Computed values

[DFT-LDA] HfVSSe3, sheet: magnetization M = 0.2 μB/atom
[HSE] chromium sulfide bromide, nanosheet: theoretical energy band gap = 1.8 eV
[MS2] Al2NiCo [P4/mmm, #123]: magnetization M = 0.3 μB/atom
[SevenNet-l3i5 (machine-learned potential)] cesium hexafluorobromate [R-3, #148]: volume = 19 Å³/atom [expt.: volume 17.48 Å³/atom (diffraction)]
[GLLB-SC] TiZnCdSe4 [I-4, #82], +3% biaxial strain parallel to (001): reciprocal of the direction-averaged inverse hole effective mass = 1.249 m₀
[PET-OMat-S (machine-learned potential)] alpha-quartz GeO2 [P3221], +1.2% biaxial strain in the (0001) plane: volume = 15 Å³/atom [expt.: unstrained GeO2 (P3221): volume 13.53 Å³/atom (diffraction)]
[GGA-PBEsol] FeCoN2 [P-4m2, #115], +1.6% biaxial strain parallel to (001) (remark: without LO-TO splitting): ω_max(Γ) = 665 cm^-1
[r²SCAN] lead selenide [P63/mmc, #194]: lowest Γ-point phonon frequency excluding acoustic modes (imaginary reported as negative) = 14.17 cm^-1
[r²SCAN] Cu3Al [P63/mmc]: density of states within about 0.2 eV of the Fermi energy = 0.290 states/eV per atom, energy per atom referenced to the Pmmm structure = -46.27 meV/atom
[vdW-DF-cx] HfWS2Se2 [P3m1]: theoretical energy band gap = 0.0 eV
[GGA-PBEsol] SnHfSr2O6 [C2/m, #12], under 4 GPa pressure (remark: doubtful): reciprocal of the direction-averaged inverse hole effective mass = 2.062 m₀
[PBE+U] BiMn4Ca3O12 [Pm, #6]: volume = 11 Å³/atom